Computed values

We ran PBE+D3(BJ) on substitutional O on the N site (O_N) in gamma-germanium(IV) nitride (site fraction 1/16) (remark: doubtful: it includes the strain energy of another functional's geometry) and found that its substitution energy E_sub is -1.2 eV. When a neutral W vacancy (V_W) in tetragonal CuW [P4/mmm] (supercell of 32 atoms) is calculated with DFT-PBE, the electronic density of states near the Fermi level (within about 0.4 eV) is 0.761 states/eV per atom. We ran DFT-PBEsol on hexagonal Ag3Au (0001) [P6_3/mmc] (film thickness 4.7 Å) and found that its surface energy per unit area is 1.0 J/m². When orthorhombic diruthenium phosphide (010) [Pnma] (film thickness 5.8 Å) is calculated with DFT-PBEsol, the surface energy per unit area is 2.5 J/m². When rhombohedral ordered AlAs0.2Sb0.8 [R3m] is calculated with DFT-PBEsol, the a-axis length is 4.297 Å and the c is 52.58 Å. We ran DFT-PBEsol on Fe substituting for Ti in delta-TiH2 [Fm-3m] (1 in 8) and found that its electronic density of states near the Fermi level (within about 0.4 eV) is 0.420 states/eV per atom, its spin polarization near EF is -13.12 %, its net magnetic moment of the simulation cell (spin only) is 0.634 μB and its largest on-site spin moment is 0.697 μB. When substitutional Te on the Sb site (Te_Sb) (site 3 of 6) in monoclinic Al3GaIn2Sb6 [Cm] (8.33% Te doping) is calculated with DFT (r2SCAN), the computed width of the largest electronic gap close to EF is 0.664 eV and the computed HOMO-LUMO gap is 0.000 eV. When substitutional Ga on the Ti site (Ga_Ti) in cubic titania [Fd-3m] (site fraction 1/8) is calculated with DFT (r2SCAN), the net magnetic moment of the simulation cell (spin only) is 1 μB and the largest on-site spin moment is 0.107 μB. We ran LAK on 1T-hafnium disulphide and found that its computed minimum direct band gap is 2.463 eV. When substitutional Bi on the Te site (Bi_Te) in trigonal Sn2S2SeTe [P3m1] (ε_biaxial = +1%, strain plane (0001) in the ordered-cell basis, doping level 1/4) is calculated with DFT (LDA), the electronic density of states near the Fermi level (within about 0.4 eV) is 0.400 states/eV per atom. We ran DFT-PBEsol on cubic ruthenium metal [Fm-3m] (remark: doubtful) and found that its theoretical density is 12.56 g/cm³. When Ru (hexagonal close packed, P63/mmc) is measured, the density is 12.2 g/cm³. We ran DFT-PBEsol on rhombohedral AlZnScO4 (11-20) [R3m] (film thickness 8.0 Å) and found that its average distance from each atom to its closest neighbor is 1.892 Å, its distance between the top and bottom atomic planes of the slab is 6.703 Å and its closest atom–atom distance is 1.779 Å. We ran DFT-PBEsol on tetragonal Hf2CN [P4/mmm] and found that its electronic density of states near the Fermi level (within about 0.4 eV) is 0.214 states/eV per atom. When substitutional Ge on the Al site (Ge_Al) (site 3 of 4) in kyanite (Al2SiO5) (site fraction 1/8) is calculated with DFT-PBEsol, the substitution energy E_sub is 5.9 eV. We ran r²SCAN+rVV10 on D019 Co3Mo (10-10) (film thickness 4.4 Å) (remark: doubtful: it includes the strain energy of another functional's geometry) and found that its surface energy per unit area is 3.0 J/m². We ran DFT-PBEsol on rhombohedral GeSb2Se4 (11-20) [R-3m] (film thickness 9.6 Å) (remark: doubtful: the cell's symmetry or starting geometry may have kept it from a lower structure) and found that its work function is 4.9 eV. We ran MACE-MPA-0 (machine-learned potential) on Al2InGa3Sb6 [P31m] and found that its polycrystalline longitudinal sound velocity is 4.032 km/s, its transverse elastic wave velocity in the polycrystal is 2.199 km/s and its Debye temperature from elastic wave velocities is 233.0 K. When a (110) film of SrCa2F6 (about 10 Å thick ({111} on the underlying cubic axes), with H for the outermost F) is calculated with DFT-PBE, the computed minimum direct band gap is 4.524 eV. When a neutral O vacancy (V_O) (site 2 of 2) in trigonal ScInCu2O4 [P-3m1] (pure-element reservoirs, 32-atom supercell) is calculated with SevenNet-l3i5 (machine-learned potential), the E_f is 4.0 eV. When trigonal SnInAg (11-20) [P3m1] (film thickness 8.5 Å) is calculated with DFT-PBE, the surface energy per unit area is 0.3 J/m². We ran WC on tetragonal In2CuAu3 (110) [P4mm] (film thickness 5.0 Å) and found that its work function is 4.6 eV. When orthorhombic platinum digermanide (001) [Pnnm] (film thickness 4.4 Å) is calculated with DFT (LDA) (remark: doubtful), the electronic density of states near the Fermi level (within about 0.2 eV) is 0.442 states/eV per atom. We ran DFT (LDA) on a neutral native Ti interstitial (Ti_i) in monoclinic TiHfS2Se2 [P2/m] (supercell of 24 atoms) and found that its electronic density of states near the Fermi level (within about 0.4 eV) is 0.449 states/eV per atom. When the (110) surface of PtNiAl2 [P4/mmm] (4.2 Å film) is calculated with SevenNet-l3i5 (machine-learned potential), the surface energy per unit area is 1.3 J/m². We ran DFT (r2SCAN) on substitutional Pb on the Pt site (Pb_Pt) (next to 5 Ge, 4 Ni and 1 Si) in monoclinic Ni2Pt2SiGe3 [Pm] (site fraction 1/8) and found that its electronic density of states near the Fermi level (within about 0.4 eV) is 0.377 states/eV per atom. We ran rSCAN on a neutral native C interstitial (C_i) in 2H-carborundum (supercell of 36 atoms) and found that its net magnetic moment of the simulation cell (spin only) is 2 μB and its largest on-site spin moment is 0.370 μB. When rhombohedral Fe4Mn3 (0001) [R-3m] (film thickness 5.6 Å) is calculated with DFT-PBEsol (remark: doubtful), the net spin moment is 0.4 Bohr magnetons per atom. We ran DFT-PBEsol on trigonal diplatinum silicide [P31m] and found that its a-axis length is 6.489 Å and its c is 3.546 Å. When a neutral Br antisite on the Cl site (Br_Cl) (site 1 of 3) in orthorhombic RbTl5Cl5Br [Pmmm] (supercell of 24 atoms) is calculated with HSE06@PBE, the computed width of the largest electronic gap close to EF is 3.260 eV and the computed HOMO-LUMO gap is 3.260 eV. When demicheleite-(Cl) (bismuth sulfide chloride) is calculated with SevenNet-0+D3(BJ) (machine-learned potential), the V/N is 25 A^3/atom. Experimentally, BiSCl (Pnma) has a volume of 25.79 Å³/atom (diffraction). When Pd substituting for Pt in NaPt3B [P6/mmm] (1 in 18) is calculated with DFT-PBEsol, the electronic density of states near the Fermi level (within about 0.4 eV) is 0.286 states/eV per atom. When a sheet of SnPtS4 [C2/m] (1 layer) is calculated with HSE06@PBE, the electron affinity (EA) is 4.6 eV.